Computed values

| compound | symmetry | case | theory | remark | result | expt. |
|---|---|---|---|---|---|---|
| Cs2MgGe3Se8 | P212121, orthorhombic | - | BLYP | it relaxed far from the starting structure | V/N 39 Å3/atom | volume 30.95 Å³/atom (293 K, diffraction) |
| TlInP2Se6 | P-1, triclinic | - | rev-vdW-DF2 | - | formation enthalpy -0.3 eV atom⁻¹ | - |
| TmPO4 | I41/amd | - | r²SCAN+D3 | - | highest zone-center phonon frequency with LO-TO splitting 1201 cm-1 | - |
| Ca3WO6 (tricalcium tungstate) | P21/c, monoclinic | - | r²SCANh | - | formation enthalpy -3.0 eV atom⁻¹ | formation enthalpy -2930.5 kJ/mol (298 K) |
| red bronze KMo3O9 | - | on the r2SCAN structure | G₀W₀@PBE | - | calculated minimum direct band gap 1.38 eV | - |
| IrSn2 | Fm-3m, cubic | - | vdW-DF3-opt2 | - | formation enthalpy -0.2 eV atom⁻¹ | - |
| HoMnO3 | P63cm | - | optB86b-vdW | - | bulk modulus 165 GPa | - |
| triclinic copper tungstate | P-1, triclinic | - | r²SCANh | - | a-axis lattice constant 4.718 angstrom; b 4.862 angstrom; length of lattice vector c 5.859 angstrom; lattice angle α 87.98 degrees; lattice parameter β 82.02 degrees; γ 87.05 degrees | a = 4.709, b = 5.845, c = 4.884 Å (triclinic cuproscheelite, powder x-ray diffraction, on the paper's own axes) |
| BaZnOS (barium zinc oxysulfide) | Cmcm, orthorhombic | - | SCAN | - | calculated VBM–CBM gap 2.7 eV | band gap 3.9 eV (powder, diffuse reflectance) |
| Heusler Ru2MnGa | Fm-3m | - | DFT (PBE) | - | V/N 13 Å3/atom | - |
| rock-salt silver bromide | - | on the r2SCAN structure | r²SCAN0 | - | calculated VBM–CBM gap 3.1 eV | band gap 2.69 eV (an indirect gap, at 4.2 K, by optical absorption, on a pure crystal) |
| TiAl3-type TaPd3 | - | - | revPBE | - | V/N 16 Å3/atom | volume 15.01 Å³/atom (diffraction) |